* Ca2Cu3Ge [P63/mmc], Ga substituting for Ge, 1 in 6: GGA-PBEsol substitution energy E_sub 0.26 eV
* tetragonal SnS(100) surface [I4/m, no. 87], 16.6 Å film: WC electron affinity (EA) 3.91 eV; vs observed: SnS (orthorhombic (GeS-type, Pnma)): electron affinity = 3.78 eV ((100) face, photoemission plus optical absorption)
* monoclinic HfZr2TaSe8 [C2/m, no. 12], P substitutional on Se (P_Se) (site 4 of 4), 1 in 16: DFT-LDA near-Fermi-level density of states (DOS, window half-width ≈ 0.4 eV) 0.342 states/eV per atom
* monoclinic Ga3PAs2(100) surface [C2, no. 5], 11.8 Å film: HSE calculated bandgap energy 1.60 eV
* trigonal LaScNi2Sn2 [P-3m1, no. 164], As substitutional on Sn (As_Sn), 12.5% As: optB88-vdW near-Fermi-level density of states (DOS, window half-width ≈ 0.4 eV) 0.609 states/eV per atom
* RuAl2 [I4/mmm], (001) surface, 4.2 Å film: r²SCAN γ_surf 1.83 J/m^2
* tetragonal Rb2TaSCl5 [I4mm, no. 107], N substitutional on S (N_S), 1 in 4: GW (G₀W₀@r2SCAN) calculated energy gap between occupied and unoccupied states 2.843 eV
* orthorhombic CoNi2 [Immm, no. 71]: MACE-MPA-0 (machine-learned potential) bulk elastic modulus 221 GPa
* rock salt CrN(001) surface [Fm-3m, no. 225], 6.1 Å film: HSE12 (remark: not the ground state) largest atomic spin magnetic moment 2.863 μB
* InCu3O2 [Ibam], neutral Cu-on-In antisite, 36-atom cell: HSE near-Fermi-level density of states (DOS, window half-width ≈ 0.4 eV) 0.061 states/eV per atom
* L12 ScAl3 [Pm-3m], neutral Sc-on-Al antisite, 32-atom cell, Sc-rich: rSCAN (remark: doubtful: it includes the strain energy of another functional's geometry) ΔEf 0.08 eV
* Nb4AlC3 MAX phase, Cd substitutional on Nb (Cd_Nb) (3-fold site), 12.5% Cd: GGA-PBEsol near-Fermi-level density of states (DOS, window half-width ≈ 0.4 eV) 0.329 states/eV per atom
* monoclinic Pb3Sn2SeTe4 [Cm, no. 8], neutral Pb monovacancy (V_Pb) (site 2 of 3), 30-atom cell, from the pure elements: SevenNet-0 (machine-learned potential) ΔEf 0.81 eV
* rhombohedral SrB2S4 [R-3, no. 148], P substitutional on S (P_S) (2-fold site), 1 in 24: SevenNet-0 (machine-learned potential) (remark: doubtful: it relaxed to a cell whose proportions differ from the given one's by over 8%) substitution energy E_sub 1.54 eV
* alpha-UO3(10-10) surface [P-3m1, no. 164], 9.8 Å film: HSE electron affinity (EA) 5.32 eV
* trigonal Nb2CN [P3m1, no. 156]: r²SCAN cell length a 3.125 angstrom, unit-cell parameter c 10.60 angstrom, density 7.846 g/cc, mean distance to the closest neighbouring atom 2.203 angstrom, shortest interatomic distance 2.177 angstrom